Simulation summary

[PBEsol] Al5CuNi4 in P-6m2: formation energy from the elements = -0.39 eV/atom
[MACE-MPA-0 (machine-learned potential)] KO3Ta in Pnma (remark: doubtful): formation energy from the elements = -2.59 eV/atom [measured: KO3Ta (perovskite, Pm-3m): formation enthalpy = -1408 kJ/mol, or -2.919 eV/atom (powder, calorimetry)]
[r²SCAN] ordered Ga0.5Al0.5P in Cm, Cm configuration, 50% heteroatomic pairs: formation energy from the elements = -0.62 eV/atom
[revPBE] V3N5 in Cmcm: formation energy from the elements = -0.67 eV/atom
[LDA] VMoSe4 in P-6m2 (remark: doubtful: it includes the strain energy of another functional's geometry): formation energy from the elements = -0.70 eV/atom
[r²SCAN] O5SnW in Amm2 (remark: doubtful: it includes the strain energy of another functional's geometry): formation energy from the elements = -1.93 eV/atom
[vdW-DF-cx] PdSeTe in P3m1 (remark: doubtful: it includes the strain energy of another functional's geometry): formation energy from the elements = -0.31 eV/atom
[PBE] ordered Sn0.2Si0.8C in R3m: formation energy from the elements = 0.05 eV/atom
[rev-vdW-DF2] BaSnO3 in P63/mmc (remark: doubtful: it includes the strain energy of another functional's geometry): formation energy from the elements = -2.20 eV/atom
[PBE] CNNbTa in P-6: formation energy from the elements = -0.71 eV/atom
[PBEsol] CoFePt in P3m1: formation energy from the elements = 0.02 eV/atom
[PBE] ClP2SrTa in Ima2 (remark: doubtful: it includes the strain energy of another functional's geometry): formation energy from the elements = -0.96 eV/atom